DFT results

[DFT (r2SCAN)] shandite-type Ni₃In₂Se₂: volume = 17.2 Å³/atom
[PET-MAD-S 1.6 (machine-learned potential)] Fr₂KAlCl₆ (Fm3̄m, #225): volume = 30.5 Å³/atom
[DFT-PBEsol] In3Al2P4As (Imm2): volume = 23.8 Å³/atom
[SevenNet-0 (machine-learned potential)] Ga₅N₄P (I4̄m2, #119), biaxially strained by -0.5% in the (001) plane: volume = 13.4 Å³/atom
[SevenNet-0+D3(BJ) (machine-learned potential)] C26H12F2N2O4 (P21/c) (remark: doubtful: it relaxed to a cell whose proportions differ from the given one's by over 8%): volume = 10.2 Å³/atom; vs expt.: volume = 10.64 Å³/atom (295 K, diffraction)
[r2SCAN+D3(BJ)] 1T-PtS₂, biaxially strained by +1% in the (101̄0) plane: volume = 18.8 Å³/atom; vs expt.: unstrained PtS2 (P-3m1): volume = 18.26 Å³/atom (diffraction)
[DFT (r2SCAN)] W₂CoPd₂Si₄ (P3m1, #156): volume = 15.1 Å³/atom
[DFT-PBEsol] ordered InSb₀.₅As₀.₅ (P6̄m2, #187), under an applied pressure of 2 GPa: volume = 24.5 Å³/atom
[vdW-DF3-opt1] C₅H₅BrNO₄Re (P1̄, #2), under an applied pressure of 1 GPa: volume = 11.3 Å³/atom; vs expt.: C5H5BrNO4Re (P-1) at ambient pressure: volume = 12.58 Å³/atom (293 K, diffraction)
[hybrid DFT (HSE06)] Ru₃Ni₃Ge₂Si₂ (Cm, #8), biaxially strained by -0.5% in the (010) plane: volume = 13.5 Å³/atom
[LAK] Be₄FeSi (F4̄3m, #216): volume = 8.3 Å³/atom
[DFT-PBEsol] SrSnHf₂O₆ (R3, #146): volume = 15.2 Å³/atom
[hybrid DFT (HSE06)] ordered CdPbSe₀.₅Te₁.₅ (Fmm2, #42): volume = 39.5 Å³/atom
[N12] Sr₄GeTeSe₄ (I4/m, #87): volume = 29.7 Å³/atom
[DFT-PBEsol] CsVN₂ (Fd3̄m, #227): volume = 17.8 Å³/atom
[DFT-PBEsol] Pt₆InSb (P4/mmm, #123): volume = 16.1 Å³/atom